According to DFT-r2SCAN, Ti5Si3 in P63/mcm has a modulus of rigidity (G) of 103 GPa and a Young's modulus E of 250 GPa. Measurements on it find a shear modulus of 96 GPa (single crystal, Hill average of elastic constants measured by resonance) and a Young's modulus of 268 GPa (nanoindentation).
At the DFT-r2SCAN level, intermetallic FeNi₄Zn₃ in P4/mmm, No. 123 shows a modulus of rigidity (G) of 61 GPa and a Young's modulus E of 163 GPa.
At the DFT-r2SCAN level, YSc3O6 in P21/m shows a modulus of rigidity (G) of 91 GPa and a Young's modulus E of 235 GPa.
According to DFT-r2SCAN, intermetallic Sr₃PtSn₃ in Imm2, No. 44 has a modulus of rigidity (G) of 16 GPa and a Young's modulus E of 43 GPa.
At the DFT-r2SCAN level, intermetallic La₂MgNi₁₆ in R3m, No. 160 shows a modulus of rigidity (G) of 69 GPa and a Young's modulus E of 180 GPa.
At the DFT-r2SCAN level, Mn₃FeSi₄ (manganese iron silicide) in R3, No. 146 shows a modulus of rigidity (G) of 113 GPa and a Young's modulus E of 282 GPa.
According to DFT-r2SCAN, orthorhombic triiron boride in Pnma, No. 62 has a modulus of rigidity (G) of 107 GPa and a Young's modulus E of 274 GPa. In the lab, Fe3B (amorphous) shows a Young's modulus of 178 GPa.
According to r²SCAN+rVV10, Mg₂ZnS₃ (magnesium zinc sulfide) in Cc, No. 9 has a modulus of rigidity (G) of 24 GPa and a Young's modulus E of 64 GPa.